{"compound": "rutile TiO2", "space_group": "P42/mnm", "method": "GW (G₀W₀@PBE)", "calculated direct band gap [eV]": 3.242, "measured": "smallest direct gap 3.2 eV (rutile)"}
{"compound": "GeSiO4", "space_group": "Cmmm", "system": "+1.6% uniaxial strain along [100]", "method": "rigid-ion Morse (force field)", "energy difference ΔE with respect to the unstrained lattice [meV/atom]": 2.326, "uniaxial normal stress (compression negative) [GPa]": 5.155}
{"compound": "W2SSe3", "space_group": "P3m1", "system": "-1.5% uniaxial strain along [1-100]", "method": "PBE+D3(BJ)", "calculated direct band gap [eV]": 1.401}
{"compound": "corundum-type Ga2O3", "system": "+1.6% equibiaxial strain in (0001)", "method": "PBEsol", "atomic volume [Å³/atom]": 9.9, "measured": "unstrained Ga2O3 (C2/m): volume 10.44 Å³/atom (273 K, diffraction)"}